Calculated properties

silver antimony sulfide (Pnma, No. 62)
functional: MACE-MPA-0+D3(BJ) (machine-learned potential)
energy of formation: -0.26 eV/atom
lab value: AgSbS2 (phase not stated): formation enthalpy = -103 kJ/mol, or -0.267 eV/atom (298 K, EMF)

lead bismuth indium sulfide Pb2BiInS5 (Cmc2_1, No. 36)
functional: PET-OMat-S (machine-learned potential)
remark: doubtful: it relaxed to a cell whose proportions differ from the given one's by over 8%
volume: 26.4 Å³/atom

Ga2AlB2As5 (P1, No. 1)
functional: revPBE0
calculated band gap: 1.96 eV

HfMn2As2 (I4/mmm)
functional: HSE06 hybrid DFT
bulk modulus: 193 GPa

intermetallic CoAuCuBi3 (P-3m1, No. 164)
functional: MACE-MPA-0 (machine-learned potential)
bulk modulus: 69 GPa

CsRb2CdF5 (Immm), -2.25% biaxial strain in the (100) plane, other dimensions held
functional: GLLB-SC
mean electron mass: 0.70 m_e

HfZrI4Cl2 (C2, No. 5), +2% isotropic strain within the (001) plane
functional: DFT-LDA
volume: 33.4 Å³/atom

copper zinc silicon sulfide (Pmn2_1, No. 31), under uniaxial strain of +3% in the [010] direction
functional: DFT (PBEsol)
volume: 17.9 Å³/atom
lab value: unstrained Cu2ZnSiS4 (Pmn21): volume = 18.26 Å³/atom (296 K, diffraction)